Calculated properties

TaVSi [Imma]; r2SCAN; EPC constant λ 0.441; electronic mean free path at T = 300 K 3.764 nm
Ti5VAl2C4 [P-3m1]; MACE-MPA-0 (machine-learned potential); lowest zone-centre optic mode frequency (negative when imaginary) 64.24 cm-1
TaPtAl [F-43m]; HSE06; calculated bandgap energy 0.9 eV
ScCoIr2B2 [Cccm], (010) plane strained biaxially by -2%; PET-OMat-S (machine-learned potential); mean atomic volume 12 Å³ per atom
Pt3Pd3Ag3InGa2 [Cmm2]; optB88-vdW (remark: doubtful: it includes the strain energy of another functional's geometry); alloy formation enthalpy from the P4mm parent compounds PtPdAgGa and PtPdAgIn 20.24 meV atom⁻¹
Zr2PdAl3 [R-3m]; HSE06; bulk modulus 134 GPa
SrCO3 [R3m], -2.25% biaxial strain in the (11-20) plane, other dimensions held; HSE06+BSE; lowest direct exciton binding energy 2.146 eV; index of refraction n at a wavelength of 589 nm accounting for electron-hole attraction 1.777 [observed: unstrained SrCO3 (aragonite type, Pnma): refractive index = 1.62 (average over the principal directions)]
ZnHfPtPd [F-43m]; PBEsol; formation energy from the elements -0.8 eV atom⁻¹
Ti2ZnGe [P4/mmm]; r2SCAN; density of states N(E) averaged over approximately EF ± 0.2 eV 0.615 states/eV per atom; mean Fermi velocity ⟨vF⟩ 4.215 10⁵ m/s
MgB2C2 [Pnnm]; HISS; mean atomic volume 9 Å³ per atom
InAlO3 [Cmc21]; r2SCAN+D3(BJ); unit cell dimension a 3.204 angstrom; b-axis length 14.84 angstrom; lattice parameter c 5.082 angstrom; calculated density 5.217 g/cm³; mean distance to the closest neighbouring atom 1.841 angstrom; average nearest-neighbor distance around Al (CN = 4) 1.787 angstrom
Hf3NbPd8 [C2/m], keeping the NbV3Pd8 lattice; r2SCAN; calculated bandgap energy 0.0 eV
ZnSnP2 [P-4m2], +0.8% biaxial strain in the (001) plane; PET-MAD-S 1.6 (machine-learned potential); mean atomic volume 23 Å³ per atom
rock-salt CdO; r2SCAN+D3(BJ); mean atomic volume 13 Å³ per atom [observed: volume = 12.94 Å³/atom (diffraction)]
MgTa2C [R3m]; WC; calculated bandgap energy 0.0 eV
MoNiAl2 [Fm-3m], +3% biaxial strain in the (001) plane; PBEsol; lowest zone-centre optic mode frequency (negative when imaginary) 159.8 cm-1